{"compound": "Sr₂Ti₂SnO₈", "space_group": "C2/m", "method": "Hartree-Fock", "volume [Å³ per atom]": 14.1}
{"compound": "Hf3S5Te", "space_group": "P3m1", "method": "r²SCAN+rVV10", "volume [Å³ per atom]": 23.7}
{"compound": "Cs₄Ca₂TeS₃", "space_group": "Cm", "method": "PBEsol", "volume [Å³ per atom]": 39.4}
{"compound": "Sr₂Pt₂In", "space_group": "Immm", "method": "PBEsol", "volume [Å³ per atom]": 24.5, "observed": "Sr2Pt2In (C2/c): volume = 24.86 Å³/atom (diffraction)"}
{"compound": "CdZn₂Se₃", "space_group": "P3m1", "system": "4.5 GPa", "method": "PET-OMAD-S (machine-learned potential)", "volume [Å³ per atom]": 22.6}
{"compound": "KAuC2", "space_group": "P4/mmm", "method": "PET-OMat-S+D3(BJ) (machine-learned potential)", "volume [Å³ per atom]": 23.3}
{"compound": "ordered Sn₀.₅Ge₀.₅", "space_group": "C2/m", "system": "8 GPa", "method": "HSEsol", "volume [Å³ per atom]": 25.1}
{"compound": "ordered Mg₀.₅Zn₁.₅Pt", "space_group": "Cmmm", "method": "PBEsol", "volume [Å³ per atom]": 15.9}
{"compound": "CaScAu₂Ga₂", "space_group": "P3̄m1", "system": "8 GPa", "method": "HSE06", "volume [Å³ per atom]": 18.5}
{"compound": "alpha-cobalt", "space_group": "P6₃/mmc", "method": "r2SCAN", "volume [Å³ per atom]": 10.6, "observed": "volume = 11.07 Å³/atom (diffraction)"}
{"compound": "Li2HgSiTe4", "space_group": "I-42m", "method": "r²SCAN+D4", "volume [Å³ per atom]": 30.1}
{"compound": "YZrZnCd", "space_group": "I4/mmm", "method": "MS-PBEl", "volume [Å³ per atom]": 22.2}